First-principles data

GW (G₀W₀@r²SCAN) gives monoclinic Cs2KRbAu2P2 in #6 (at 2 GPa) a computed band-gap energy of 1.59 eV.
r²SCAN+D4 gives monoclinic BiAlO3 in #8 (in the BiGaO3 lattice) a computed band-gap energy of 2.79 eV.
HSE06 gives tetragonal Fe2Co3 in #139 a computed band-gap energy of 0.00 eV.
r²SCAN gives monoclinic TeOSe in #11 a computed band-gap energy of 1.51 eV.
PBEsol predicts that SnZn3Se2Te2 in Amm2 has a computed band-gap energy of 0.40 eV.
vdW-DF3-opt1 gives orthorhombic K2PtS2 in #36 (at 1 GPa) a computed band-gap energy of 1.25 eV.
HSE06 predicts that C40 VSi2 has a computed band-gap energy of 0.00 eV. Experiment gives it a band gap of 0 eV (a metal, no gap).
BEEF-vdW gives orthorhombic PtSbSe in #31 a computed band-gap energy of 0.00 eV.
r²SCAN gives monoclinic wolframite-type CuWO4 in P2/c (remark: not the ground state) a computed band-gap energy of 0.55 eV. In experiments on CuWO4 (phase not stated), the band gap is 2.3 eV (approximate, n-type).
WC predicts that D03 Fe3Al has a computed band-gap energy of 0.00 eV. When it is measured, the band gap is 0 eV (metallic, no gap).
HSE06+D3 gives orthorhombic HF in #36 (at 1 GPa) a computed band-gap energy of 10.49 eV.
GW (G₀W₀@LDA) predicts that cubic Na3TeF in #221 (at 6 GPa) has a computed band-gap energy of 4.62 eV.
PBEsol gives cubic In3AlSb4 in #215 (remark: doubtful: the gap is so narrow that the bands may be crossed or inverted) a computed band-gap energy of 0.10 eV.
HSE06 predicts that tetragonal CaMgSi2N4 in #82 has a computed band-gap energy of 5.05 eV.
DD-r²SCANH gives Ge4RuP4 in P1 (-1.5% biaxial strain in the (001) plane) a computed band-gap energy of 1.73 eV.
AM05 predicts that orthorhombic Al5P2As2Sb in #44 (at 4 GPa) has a computed band-gap energy of 0.79 eV.
HSE06 predicts that monoclinic Hf3N4 in #12 has a computed band-gap energy of 1.90 eV. Experimentally, Hf3N4 (I-43d) has a band gap of 1.8 eV (at an unstated temperature, by x-ray absorption and emission).
rVV10 gives orthorhombic Au2SiSe3 in #36 (remark: doubtful: it relaxed to a cell whose proportions differ from the given one's by over 8%) a computed band-gap energy of 0.87 eV.
DD-r²SCANH predicts that tetragonal LiAg2SbS4 in #82 ([110] axis strained uniaxially by +0.5%) has a computed band-gap energy of 2.30 eV.
r²SCAN predicts that Au4BP in P4/mmm has a computed band-gap energy of 0.00 eV.
HSE06 gives monoclinic ScAlN2 in #12 a computed band-gap energy of 2.66 eV.
PBEsol+SOC gives tetragonal TaGe2 in #129 a computed band-gap energy of 0.00 eV. When TaGe2 (C40, P6222) is measured, the band gap is 0 eV (a metal, no gap).
PBEsol0 predicts that monoclinic Ag2Sc2S3Se in #5 (under biaxial strain of +2% in the (001) plane, other dimensions fixed) has a computed band-gap energy of 3.40 eV.
HSE06+D3(BJ) gives monoclinic TiZrS3Se in #8 a computed band-gap energy of 0.70 eV.